Calculations on B1 lithium fluoride with r²SCAN yield an atomic volume of 8.0 Å^3/atom. As measured, LiF (Fm-3m) has a volume of 8.17 Å³/atom (diffraction).
With r2SCAN+rVV10, corrected for spin-orbit coupling, we obtain for Sr2YbNbO6 in P21/c an enthalpy of formation of -3.38 eV/atom.
With r2SCAN+D3, we obtain for CsTi3Bi5 in P6/mmm an enthalpy of formation of -0.38 eV/atom.
Calculations on NaSb in P21/c with B3LYP yield a unit cell dimension a of 6.924 angstrom, a lattice parameter b of 6.394 angstrom, a cell parameter along the c axis of 12.761 angstrom and a lattice parameter β of 117.53 °. As measured, it has a = 6.8, b = 6.34, c = 12.48 Å (experimental cell quoted from Crystal Structures 1, on the paper's own axes).
With HSE06+D3, we obtain for Tl2BiP2S7 in C2/c (remark: D3 may have made this false) a calculated energy band gap of 2.79 eV.
Calculations on fcc Ir in Fm-3m (on the r2SCAN structure) with RPA yield a bulk modulus K of 360 GPa. Experimentally, it has a bulk modulus of 370 GPa (polycrystal, 298 K).
Calculations on Nd3Ga3Ge2O10S3 in P-62c with r2SCAN+D3 yield a unit cell dimension a of 10.020 angstrom and a cell parameter along the c axis of 7.334 angstrom. In experiments on Nd3Ga3Ge2O10S3 (P-62c), a = 10.016, c = 7.337 Å (hexagonal, single crystal).
Calculations on disodium octaborate in P21/c with revTPSS yield a unit cell dimension a of 8.586 angstrom, a lattice parameter b of 18.020 angstrom, a cell parameter along the c axis of 6.599 angstrom and a lattice parameter β of 94.29 °.
Calculations on Li2SO4·H2O in P21 (geometry: r2SCAN) with B3LYP yield a calculated min. direct gap of 7.96 eV.
Calculations on Co2VGa in Fm-3m with vdW-DF-cx yield a μ_spin(Co) of 0.92 μ_B and a μ_spin(V) of 0.21 μ_B.
With r2SCANh, we obtain for M'-yttrium tantalate in P2/c a unit cell dimension a of 5.108 angstrom, a lattice parameter b of 5.449 angstrom, a cell parameter along the c axis of 5.294 angstrom and a lattice parameter β of 96.46 °. In experiments on it, a = 5.11, c = 5.292 Å (XRD, on the paper's own axes).
With PBE0, we obtain for fluorite europium(II) fluoride a calculated energy band gap of 3.34 eV.